Computed values

We ran PBE on P_{O} in delafossite LaCuO2 (1 out of 16) and found that its net spin magnetization integrated over the cell is 1 Bohr magnetons and its maximum local spin moment is 0.189 Bohr magnetons.

In the lab, WO2 (P21/c) shows a density of 10.82 g/cm³ (δ, theoretical (X-ray) density) and a = 5.575, b = 4.9, c = 5.663 Å (polycrystal, powder X-ray diffraction, on the paper's own axes). When WO2 [P21/c] is calculated with PBEsol, the calculated density is 12.04 g/cm³, the average distance from each atom to its closest neighbor is 2.028 Å, the a-axis lattice constant is 4.796 Å, the unit-cell edge length b is 4.510 Å, the lattice parameter c is 5.717 Å and the cell angle beta (conventional cell) is 105.6 °.

We ran HSE06@PBE on a free-standing 2D crystal of BiSbI6 [R3] (1L nanosheet) and found that its calculated E_g^dir is 3.078 eV.

When ordered ZnS0.5Se0.5 (11-20) [R3m] (3.9 Å thick layer) is calculated with PBEsol, the electron affinity (EA) is 3.30 eV.

When Ga2Se3 (0001) [P6122] (16.0 Å thick layer) is calculated with PBE+D4 (remark: doubtful: it includes the strain energy of another functional's geometry), the γ_surf is 0.25 J/m2.

When the (001) surface of MnP-type NiSi [Pnma] (14.0 Å film) is calculated with PBE, the γ_surf is 1.92 J/m2.

We ran PBEsol on V_{Si}⁰ (next to 2 Ge, 3 Si and 5 W) in ordered WGe0.5Si1.5 [Cmmm] (24 atoms/cell) and found that its density of states within about 0.4 eV of the Fermi energy is 0.331 states/eV per atom.

We ran r2SCAN on TaNbC [P31m] and found that its mean atomic volume is 13.9 Å3/atom.